Calculated properties

As measured, unstrained CoSi2 (Fm-3m) has a resistivity of 15 μΩ cm (single crystal, 298 K, high residual resistivity from defects). With PBEsol, we obtain for CaF2-type CoSi2 (-2% uniaxial strain along [111]) a bulk resistivity at room temperature of 9 micro-ohm cm.

Calculations on SrAuSi (space group #119) with r²SCAN yield a bulk resistivity at room temperature of 104 micro-ohm cm.

With r²SCAN, we obtain for Li2IrGa (space group #216) a bulk resistivity at room temperature of 7 micro-ohm cm.

With PBEsol, we obtain for BaSrCu2Si2 (space group #164) (on the lattice of BaCaCu2Si2) a bulk resistivity at room temperature of 27 micro-ohm cm.

Calculations on Mo2Al3 (space group #83) with r²SCAN yield a bulk resistivity at room temperature of 40 micro-ohm cm.

Calculations on IrCu7 (space group Fm-3m) with r²SCAN yield a bulk resistivity at room temperature of 7 micro-ohm cm.

With PBEsol, we obtain for MgScZr (space group #129) a bulk resistivity at room temperature of 40 micro-ohm cm.

With r²SCAN, we obtain for SrZn2GaGe (space group #107) a bulk resistivity at room temperature of 16 micro-ohm cm.

With PBEsol, we obtain for Sc3Ru2Pt (space group #123) a bulk resistivity at room temperature of 6 micro-ohm cm.

With PBEsol, we obtain for Ti2RuMoN2 (space group #44) a bulk resistivity at room temperature of 36 micro-ohm cm.

Calculations on Ta2P3 (space group #187) (on the lattice of Mo2P3) with r²SCAN yield a bulk resistivity at room temperature of 79 micro-ohm cm.

With r²SCAN, we obtain for Sc3Ir2In (space group P4/mmm) a bulk resistivity at room temperature of 19 micro-ohm cm.

Calculations on HfTi2Au2NiAl3 (space group #38) with PBEsol (remark: doubtful) yield a bulk resistivity at room temperature of 152 micro-ohm cm.

Calculations on W2InSi3 (space group #99) with r²SCAN yield a bulk resistivity at room temperature of 39 micro-ohm cm.

Measurements on LaGe2 (phase not stated) find a resistivity of 87 μΩ cm (298 K). With PBEsol, we obtain for alpha-ThSi2-type LaGe2 (space group #141) a bulk resistivity at room temperature of 36 micro-ohm cm.

Measurements on unstrained Ti2InC (P63/mmc) find a resistivity of 20 μΩ cm (polycrystal, 295 K). Calculations on Ti2InC MAX phase (+1.2% biaxial strain in the (10-10) plane) with r²SCAN yield a bulk resistivity at room temperature of 13 micro-ohm cm.